With r2SCAN, we obtain for MoFeP (Pnma) a largest spin moment within a sphere of 0.44 μB, a mean spin splitting in the top 1 eV of filled states of 0.036 eV, a mean spin splitting in the bottom 1 eV of empty states of 0.038 eV, a largest spin polarisation of a current of 18 % and a best other order less best altermagnet of 3.4 meV per magnetic atom.
With r2SCAN, we obtain for Ti₃VRu₂ (P4/mmm) a largest spin moment within a sphere of 2.02 μB.
Calculations on Ti₂VIr (Ama2) with r2SCAN yield a largest spin moment within a sphere of 0.71 μB.
Calculations on CoPd4Ag (P4/mmm) with r2SCAN yield a largest spin moment within a sphere of 2.29 μB.
With r2SCAN+U, we obtain for LiMnPO4 (Pnma) a largest spin moment within a sphere of 4.24 μB and a best other order less best altermagnet of -1.9 meV per magnetic atom. In experiments on LiMnPO4 (Pnma), the ordered moment is 5.2 μB (olivine, for Mn, neutron diffraction).
Calculations on Ba₅Sb₃O (I4/mcm) with r2SCAN+rVV10 yield a largest spin moment within a sphere of 0.23 μB and a best other order less best altermagnet of -11 meV per magnetic atom.
Calculations on Sr2AlRuO6 (Fm-3m) with r2SCAN yield a largest spin moment within a sphere of 1.48 μB.
Calculations on CaNiVO(PO₄)₂ (Pnma) with r2SCAN+U yield a largest spin moment within a sphere of 1.71 μB and a best other order less best altermagnet of -0.9 meV per magnetic atom.
Calculations on Na₄Ni₇(PO₄)₆ (Cm) with r2SCAN+U yield a largest spin moment within a sphere of 1.72 μB.
Calculations on PbFe₄As₁₀O₂₂ (P1̄) with r2SCAN+U+rVV10 yield a largest spin moment within a sphere of 4.02 μB.
Calculations on Ba₂InZrSe₅ (Cmc2₁) with r2SCAN+rVV10 yield a largest spin moment within a sphere of 0.36 μB and a best other order less best altermagnet of -18 meV per magnetic atom.
With r2SCAN, we obtain for ZnMnSe₂ (P3m1) a largest spin moment within a sphere of 4.24 μB.
Calculations on SrRu2O6 (P-31m) with r2SCAN yield a largest spin moment within a sphere of 1.41 μB. Experimentally, it has an ordered moment of 1.3 μB (for Ru).
Calculations on Na2PaSe3 (C2/m) with r2SCAN+rVV10 yield a largest spin moment within a sphere of 0.98 μB.
With r2SCAN+U, we obtain for vergasovaite (Cu₃MoO₅(SO₄)) a largest spin moment within a sphere of 0.74 μB, a mean spin splitting in the top 1 eV of filled states of 0.007 eV, a mean spin splitting in the bottom 1 eV of empty states of 0.006 eV and a best other order less best altermagnet of 0.1 meV per magnetic atom.
With r2SCAN, we obtain for Hf₃Ti₂In₄ (C2/m) a largest spin moment within a sphere of 0.96 μB.
Calculations on MnSn₃Te₄ (Cmmm) with r2SCAN+rVV10 yield a largest spin moment within a sphere of 4.48 μB.
With r2SCAN+U, we obtain for CuMgZnF6 (P42nm) a largest spin moment within a sphere of 0.83 μB and a best other order less best altermagnet of -1.2 meV per magnetic atom.
With r2SCAN, we obtain for Co₃Sn₄ (R3̄m) a largest spin moment within a sphere of 1.40 μB.
Calculations on Sr₃Ca₁₂La (P4/mmm) with r2SCAN yield a largest spin moment within a sphere of 0.92 μB.
Calculations on Eu4Bi3 (I-43d) with r2SCAN+rVV10 yield a largest spin moment within a sphere of 6.83 μB and a best other order less best altermagnet of -2.4 meV per magnetic atom.
With r2SCAN, we obtain for TlCrSeO₆ (P312) a largest spin moment within a sphere of 2.24 μB.
Calculations on RbMnAs (P4/nmm) with r2SCAN+rVV10 yield a largest spin moment within a sphere of 4.09 μB. Experimentally, it has an ordered moment of 4.05 μB (for Mn, at 10.6 K, by neutron diffraction).
Calculations on Ti₃Ga (Pm3̄n) with r2SCAN yield a largest spin moment within a sphere of 0.45 μB.